First-principles data

| Crystal | Symmetry | System | Method | Result | expt. |
|---|---|---|---|---|---|
| MgTi2Au3 | P4/mmm | - | r2SCAN | lattice constant a 3.027 Å; lattice constant c 11.23 Å; density 11.48 g/cm³; mean distance to the nearest neighbour 2.832 Å | - |
| AlPd₃ | No. 140 | - | r2SCAN | lattice constant a 5.370 Å; lattice constant c 8.077 Å; density 9.874 g/cm³; mean distance to the nearest neighbour 2.557 Å | - |
| Cu₃Li | No. 166 | - | PBEsol | lattice constant a 5.057 Å; lattice constant c 6.169 Å; density 7.204 g/cm³; mean distance to the nearest neighbour 2.522 Å; mean distance from Li to its 12 nearest neighbours 2.525 Å | - |
| TiAgScS₄ | No. 74 | - | r2SCAN | lattice constant a 7.278 Å; lattice constant b 7.552 Å; lattice constant c 10.52 Å; density 3.780 g/cm³; mean distance to the nearest neighbour 2.466 Å | - |
| V₄C₃ | No. 65 | - | r2SCAN | lattice constant a 5.755 Å; lattice constant b 8.239 Å; lattice constant c 2.912 Å; density 5.769 g/cm³; mean distance to the nearest neighbour 2.016 Å; shortest distance from V to another atom 1.995 Å | - |
| Mo₂W₂Si₇Ge | No. 107 | external pressure of 4.5 GPa | r2SCAN | lattice constant a 4.524 Å; lattice constant c 15.63 Å; density 8.606 g/cm³; mean distance to the nearest neighbour 2.579 Å; shortest distance from Ge to its first shell of neighbours 2.601 Å; longest distance from Ge to its first shell of neighbours 2.645 Å | - |
| GaLiK₂F₆ | No. 225 | - | r2SCAN | lattice constant a 7.925 Å; density 3.588 g/cm³; mean distance to the nearest neighbour 2.097 Å | a = 7.97 Å (powder X-ray diffraction) |
| Ruddlesden-Popper ZrBa₂O₄ | No. 139 | - | r2SCAN | lattice constant a 4.196 Å; lattice constant c 13.47 Å; density 6.018 g/cm³; mean distance to the nearest neighbour 2.256 Å; shortest distance from Zr to its first shell of neighbours 2.098 Å; longest distance from Zr to its first shell of neighbours 2.118 Å | a = 4.205, c = 13.587 Å (diffraction) |
| 3C-AlN | - | -0.75% [111] uniaxial strain | r2SCAN | lattice constant a 4.359 Å; density 3.286 g/cm³; mean distance to the nearest neighbour 1.883 Å; shortest distance from Al to its first shell of neighbours 1.883 Å; longest distance from Al to its first shell of neighbours 1.889 Å; mean transverse strain 0.111 % | unstrained AlN (phase not stated): density = 3.263 g/cm³ (ceramic, pore-free, grain boundary phase eliminated, buoyancy in water); unstrained AlN (zincblende, F-43m): a = 4.38 Å |
| VInCaF₆ | No. 149 | -0.75% [0001] uniaxial strain | HSE06 | lattice constant a 5.734 Å; density 3.218 g/cm³; mean distance to the nearest neighbour 2.081 Å; shortest distance from Ca to its first shell of neighbours 2.269 Å; longest distance from Ca to its first shell of neighbours 2.269 Å; mean transverse strain 0.134 % | - |
| L10 PtV | - | - | r2SCAN | lattice constant a 2.685 Å; lattice constant c 3.886 Å; density 14.59 g/cm³; mean distance to the nearest neighbour 2.685 Å | a = 2.694, c = 3.88 Å (diffraction) |
| HgNa₂Cl₄ | No. 65 | - | r2SCAN | lattice constant a 7.952 Å; lattice constant b 11.25 Å; lattice constant c 3.957 Å; density 3.644 g/cm³; mean distance to the nearest neighbour 2.723 Å | - |
| Sn₃S₂Se₄ | No. 156 | +1% [0001] uniaxial strain | r2SCAN+D3(BJ) | lattice constant a 3.768 Å; lattice constant c 18.59 Å; density 5.349 g/cm³; mean distance to the nearest neighbour 2.655 Å; shortest distance from Sn to its first shell of neighbours 2.607 Å; longest distance from Sn to its first shell of neighbours 2.698 Å | - |
| Li₂SrSiTe₄ | No. 121 | - | HSE06 | lattice constant a 7.454 Å; lattice constant c 8.641 Å; density 4.427 g/cm³; mean distance to the nearest neighbour 2.705 Å; shortest distance from Sr to its first shell of neighbours 3.517 Å; longest distance from Sr to its first shell of neighbours 3.548 Å | - |
| HgCd₂AsI₃ | No. 6 | - | r2SCAN | lattice constant a 7.518 Å; lattice constant b 4.607 Å; lattice constant c 7.875 Å; density 5.364 g/cm³; mean distance to the nearest neighbour 2.697 Å; β of the conventional cell 90.06 ° | - |
| GdTaO4 | P2/c | -1% biaxial strain in the (001) plane | PBEsol | lattice constant a 5.097 Å; lattice constant b 5.419 Å; lattice constant c 5.369 Å; density 9.070 g/cm³; mean distance to the nearest neighbour 1.978 Å; shortest distance from Gd to its first shell of neighbours 2.313 Å | GdTaO4 (P2/c): a = 5.17 Å (on the paper's own axes) |
| Si4C3Ge | I-42m | - | r2SCAN | lattice constant a 4.664 Å; lattice constant c 9.226 Å; density 3.657 g/cm³; mean distance to the nearest neighbour 1.967 Å; shortest distance from Ge to its first shell of neighbours 2.239 Å; longest distance from Ge to its first shell of neighbours 2.239 Å | - |
| Pt₂Ru | No. 12 | - | PBEsol | lattice constant a 3.852 Å; lattice constant b 3.852 Å; lattice constant c 6.150 Å; density 18.82 g/cm³; mean distance to the nearest neighbour 2.686 Å; mean distance from Ru to its 12 nearest neighbours 2.699 Å | - |
| Al₂Ga₅P₃Sb₄ | No. 160 | external pressure of 3 GPa | r2SCAN | lattice constant a 4.082 Å; lattice constant c 70.13 Å; density 4.837 g/cm³; mean distance to the nearest neighbour 2.448 Å; shortest distance from Al to its first shell of neighbours 2.340 Å; longest distance from Al to its first shell of neighbours 2.564 Å | - |
| Ta | No. 229 | - | r2SCAN | lattice constant a 3.305 Å; density 16.65 g/cm³; mean distance to the nearest neighbour 2.862 Å; shortest distance from Ta to its first shell of neighbours 2.862 Å; longest distance from Ta to its first shell of neighbours 2.862 Å | a = 3.3 Å (bcc, bulk), density = 16.6 g/cm³ (cubic) |
| BiCuO₂ | No. 12 | - | HSE06 | lattice constant a 11.54 Å; lattice constant b 3.586 Å; lattice constant c 6.939 Å; density 7.140 g/cm³; mean distance to the nearest neighbour 1.893 Å; β of the conventional cell 99.45 ° | - |
| PdZr₂Sb₃ | No. 115 | biaxially strained by +1.5% in the (001) plane | r2SCAN | lattice constant a 4.014 Å; lattice constant c 8.537 Å; density 7.897 g/cm³; mean distance to the nearest neighbour 2.945 Å; shortest distance from Zr to its first shell of neighbours 2.998 Å; longest distance from Zr to its first shell of neighbours 3.095 Å | - |
| TiLa₂MgO₆ | No. 12 | - | HSE06 | lattice constant a 9.607 Å; lattice constant b 5.522 Å; lattice constant c 5.575 Å; density 6.137 g/cm³; mean distance to the nearest neighbour 2.042 Å; β of the conventional cell 125.3 ° | - |
| CsAgAsCl6 | C2 | -0.5% uniaxial strain along [001] | r2SCAN | lattice constant a 7.085 Å; lattice constant b 11.47 Å; lattice constant c 7.499 Å; density 2.886 g/cm³; mean distance to the nearest neighbour 2.514 Å; shortest distance from Ag to its first shell of neighbours 2.447 Å | - |
| VCdI4 | C2/m | - | r2SCAN+D3(BJ) | lattice constant a 15.41 Å; lattice constant b 4.163 Å; lattice constant c 7.265 Å; density 5.409 g/cm³; mean distance to the nearest neighbour 2.882 Å; β of the conventional cell 117.9 ° | - |
| Ga₂NP | No. 160 | biaxially strained by -3% in the (0001) plane | r2SCAN | lattice constant a 3.418 Å; lattice constant c 35.28 Å; density 5.146 g/cm³; mean distance to the nearest neighbour 2.065 Å; shortest distance from P to its first shell of neighbours 2.224 Å; longest distance from P to its first shell of neighbours 2.348 Å | - |
| FeB₂ | No. 62 | external pressure of 20 GPa | r2SCAN | lattice constant a 4.699 Å; lattice constant b 4.704 Å; lattice constant c 3.637 Å; density 6.399 g/cm³; mean distance to the nearest neighbour 1.802 Å; shortest distance from B to its first shell of neighbours 1.710 Å | - |
| NaRhF6 | R-3 | -1.6% biaxial strain in the (0001) plane | r2SCAN | lattice constant a 5.058 Å; lattice constant c 14.93 Å; density 3.613 g/cm³; mean distance to the nearest neighbour 1.918 Å; shortest distance from Rh to its first shell of neighbours 1.867 Å; longest distance from Rh to its first shell of neighbours 1.867 Å | unstrained NaRhF6 (R-3): a = 5.24, c = 14.62 Å (powder XRD) |
| RbSr2TaO5 | Immm | - | r2SCAN | lattice constant a 4.017 Å; lattice constant b 6.286 Å; lattice constant c 11.46 Å; density 5.986 g/cm³; mean distance to the nearest neighbour 2.222 Å | - |
| Ga₃P₂As | No. 119 | - | r2SCAN | lattice constant a 3.905 Å; lattice constant c 16.55 Å; density 4.554 g/cm³; mean distance to the nearest neighbour 2.381 Å; shortest distance from As to its first shell of neighbours 2.428 Å; longest distance from As to its first shell of neighbours 2.428 Å | - |
| SnCoCu₂Se₄ | No. 121 | - | PBEsol | lattice constant a 5.605 Å; lattice constant c 11.07 Å; density 5.927 g/cm³; mean distance to the nearest neighbour 2.368 Å | a = 5.677, c = 11.332 Å (stannite, powder XRD), density = 5.6699 g/cm³ (tetragonal, calculated from X-ray cell) |
| tetragonal SiS2 | I-42d | -1.6% biaxial strain in the (110) plane | r2SCAN | lattice constant a 5.541 Å; lattice constant c 8.555 Å; density 2.333 g/cm³; mean distance to the nearest neighbour 2.131 Å; shortest distance from S to its first shell of neighbours 2.131 Å; longest distance from S to its first shell of neighbours 2.134 Å | unstrained SiS2 (I-42d): a = 5.42, c = 8.718 Å (X-ray diffraction); unstrained SiS2 (Ibam): density = 2020 kg/m³, or 2.02 g/cm³ (298 K) |